1. Co3IrSi8 (space group Cmmm): DFT (PBEsol) ΔH_f -0.6 eV atom⁻¹
2. calcium iron oxide CaFe2O4 (space group Cmcm), +2% uniaxial strain parallel to [001]: SevenNet-0 (machine-learned potential) energy relative to the unstrained structure 2.438 meV/atom, stress along the uniaxial loading direction (positive for tension) 3.487 GPa
3. ordered Al0.5Ga0.5N (space group P3m1), -1.5% uniaxial strain parallel to [1-100]: DFT-LDA calculated VBM–CBM gap 3.1 eV
4. AsSbSeTe2, sheet, +3% biaxial strain in its plane: DFT (PBE) CBM depth below vacuum 4.7 eV
5. SbTaS2Se2 (space group P-6m2), +1% uniaxial strain parallel to [11-20]: PBE+D3(BJ) average Poisson strain -0.252 %
6. beta-Si3N4, initially P63/m: DFT-LDA one-third of the trace of the high-frequency dielectric tensor 4.301; vs lab value: electronic permittivity = 4
7. ordered Sn0.3125Ge0.6875 (space group Pm), under biaxial strain of -0.8% in the (001) plane: DFT-LDA calculated VBM–CBM gap 0.0 eV
8. CdCo3O4 (space group Pm): DFT (PBEsol) (remark: not the ground state) magnetic moment 1.1 Bohr magnetons per atom
9. ordered In0.75Al0.25P (space group P3m1): DFT (PBEsol) bulk modulus 71 GPa
10. ordered Ta0.5Nb0.5N (space group P-6m2): PET-MAD-S 1.6 (machine-learned potential) lowest ω_opt(Γ) (< 0 if imaginary) 152.4 cm-1
11. ordered Mg2Si0.5Ge0.5 (space group P4/mmm), -3% uniaxial strain parallel to [100]: PET-MAD-S 1.6+D3(BJ) (machine-learned potential) energy relative to the unstrained structure 7.180 meV/atom, stress along the uniaxial loading direction (positive for tension) -3.637 GPa
12. InTaS2Se2 (space group Pm), +1% biaxial strain in the (100) plane: PBE+D3(BJ) energy relative to the unstrained structure 1.247 meV/atom, mean biaxial stress (tension positive) 0.901 GPa
13. LaLuO3 (space group Pnma), +3% uniaxial strain along [001], other dimensions held: SCAN energy relative to the unstrained structure 10.68 meV/atom, stress along the uniaxial loading direction (positive for tension) 7.302 GPa
14. GeSi2O6 (space group C222), +3% biaxial strain in the (001) plane: DFT (PBEsol) (remark: doubtful: the differences between the cells may be largely numerical noise or rounding) average electron effective mass 0.53 m_0
15. scandium barium niobium oxide ScBa2NbO6 (space group P4/mmm), under biaxial strain of +4.5% in the (001) plane: DFT (PBEsol) perpendicular strain ε_⊥ along the (001) normal -2.377 %
16. Ti2NbCN2 (space group Imm2): PET-OMAD-S (machine-learned potential) bulk modulus 259 GPa